Simulation summary

orthorhombic Cr1 Ni5 [Cmmm, #65] / MACE-MPA-0 (machine-learned potential) (remark: without LO-TO splitting) / highest-frequency Γ mode without LO–TO splitting 260 cm-1
cubic Ba2 O6 Pb1 Zr1 [Fm$\bar{3}$m, #225] / PET-MAD-S 1.6 (machine-learned potential) / atomic volume 15 Å³ per atom
tetragonal Ag1 Al2 Li1 Te4 [I$\bar{4}$, #82] / HSEsol / elastic tensor component C$_{13}$ 34.04 GPa / elastic tensor component C$_{33}$ 53.50 GPa / elastic tensor component C$_{44}$ 22.68 GPa / Poisson's ratio from the Hill-averaged bulk and shear moduli 0.320 / longitudinal wave velocity of the polycrystalline aggregate 3.596 km s⁻¹ / v$_{t}$ (polycrystal) 1.852 km s⁻¹
orthorhombic MgSiN2 [Pna21], -1.2% uniaxial strain along [100] / DFT (r2SCAN) / computed E$_{g}$^dir 5.235 eV [experiment: MgSiN2 (Pna21): smallest direct gap = 6.35 eV (film, optical transmittance)]